{"formula": "CoC6O2N6H8", "sg": "C2/m", "xc": "r2SCAN+rVV10", "mean atomic volume [Å3/atom]": 10.4, "experimental value": "volume = 10.98 Å³/atom (293 K, diffraction)"}
{"formula": "TaSb2", "sg": "C2/m", "xc": "DFT-r2SCAN", "−ΔE_rxn for N2 uptake [eV per molecule]": 4.35, "first-step N2 uptake by mass [%]": 3.3}
{"formula": "HfTaV4", "sg": "F-43m", "xc": "DFT-r2SCAN", "shear modulus [GPa]": 16, "Young's modulus [GPa]": 48}
{"formula": "TiTe4", "sg": "P4/mcc", "xc": "PBEsol+DMFT at 600 K with a fixed double counting", "spectral weight on magnetic ions normalised to the total at the poorer edge of the DMFT energy gap, assigned 0 if there is no gap or a broad band sets it [%]": 0.00}
{"formula": "Mn2Pd3CuIn2", "sg": "R3m", "xc": "PBEsol+DMFT at 600 K with a fixed double counting", "spectral weight on magnetic ions normalised to the total at the poorer edge of the DMFT energy gap, assigned 0 if there is no gap or a broad band sets it [%]": 0.00, "mean persistent Mn moment (DMFT) [μB]": 3.94}
{"formula": "PdSe", "sg": "P4_2/mbc", "xc": "DFT-HSE06", "calculated band-gap energy [eV]": 0.92, "experimental value": "PdSe (P42/m): band gap = 0.2 eV (thermal gap)"}
{"formula": "Nd3CuSi3", "sg": "Imm2", "xc": "DFT-r2SCAN", "remark": "4f moments left out; the magnetic order is undecided", "total magnetic moment per atom [μB per atom]": 0.22}
{"formula": "BaPo", "sg": "Fm-3m", "xc": "DFT-HSE06", "calculated smallest direct gap [eV]": 2.59}
{"formula": "MgBeSe2", "sg": "I-42d", "xc": "DFT-HSE06", "calculated band-gap energy [eV]": 3.65}
{"formula": "triclinic NiV2O6", "xc": "r2SCAN+U+rVV10", "mean atomic volume [Å3/atom]": 10.7, "experimental value": "volume = 10.88 Å³/atom (diffraction)"}
{"formula": "SiClF3", "sg": "P2_1", "xc": "evGW0 from r2SCAN", "minimum direct band gap (evGW0) [eV]": 11.50}
{"formula": "GaHf3N2", "sg": "P6_3/mmc", "xc": "DFT-r2SCAN", "bulk elastic modulus [GPa]": 190}
{"formula": "Ca3SbP (110) surface", "sg": "Pm-3m", "xc": "r2SCAN+rVV10", "specific surface energy [J/m²]": 0.45}
{"formula": "AgAsF6", "sg": "Fm-3m", "xc": "DFT-r2SCAN", "ΔEf [eV/atom]": -2.05}
{"formula": "NdPtIn", "sg": "P-62m", "xc": "DFT-r2SCAN", "mean atomic volume [Å3/atom]": 23.1}
{"formula": "Sr3Fe2O5", "sg": "Immm", "xc": "derived from the RPA on the spins' coupling (on r2SCAN+U's orbitals)", "RPA stabilization energy of the lowest antiferro- or ferrimagnetic order over FM [meV per magnetic atom]": 109}
{"formula": "Cs2Mn3S4", "sg": "Ibam", "xc": "DFT-HSE06", "calculated band-gap energy [eV]": 3.47}
{"formula": "La3AlS6", "sg": "Cmc21", "xc": "DFT-r2SCAN", "mean atomic volume [Å3/atom]": 26.2}
{"formula": "Pt2ZrIn", "sg": "P6_3/mmc", "xc": "DFT-r2SCAN", "total magnetic moment per atom [μB per atom]": 0.00}
{"formula": "NiSnSb", "sg": "Pmn2_1", "xc": "DFT-r2SCAN", "bulk elastic modulus [GPa]": 88}
{"formula": "POClF2", "sg": "Pnma", "xc": "HSE06+D3", "mean atomic volume [Å3/atom]": 18.3}
{"formula": "CaPdGa6", "sg": "P4/mmm", "xc": "DFT-r2SCAN", "ρ_calc [g cm⁻³]": 6.25, "cohesive energy [eV/atom]": 3.35, "electronic density of states at the Fermi level N(EF) [per eV per atom]": 0.262}
{"formula": "BaRh2", "sg": "Fd-3m", "xc": "DFT-r2SCAN", "ΔEf [eV/atom]": -0.15}
{"formula": "PtTe", "sg": "R-3m", "xc": "r2SCAN+D4", "mean atomic volume [Å3/atom]": 23.0, "experimental value": "volume = 22.65 Å³/atom (diffraction)"}